Q: What does DSH give for Mg3Zn2O5 in C2/m?
A: The theoretical minimum direct band gap is 6.442 eV.

Q: What does GW (G₀W₀@r²SCAN) give for Ga$_4$AlAs$_2$Sb$_3$ in Imm2?
A: The theoretical minimum direct band gap is 1.013 eV.

Task: estimate the rSCAN result for MgZn$_2$O$_3$ (magnesium zinc oxide) in P3m1 (+1% biaxial strain in the (0001) plane).
Answer: theoretical minimum direct band gap 1.778 eV
Experimentally, MgZn2O3 (alloy, P63mc) has a band gap of 3.99 eV (film, optical transmission).

Q: What does HSE06+D3(BJ) give for K$_2$Bi$_2$O$_2$SSe in P4mm?
A: The theoretical minimum direct band gap is 1.838 eV and the hole effective mass (harmonic mean over directions) is 0.946 mₑ.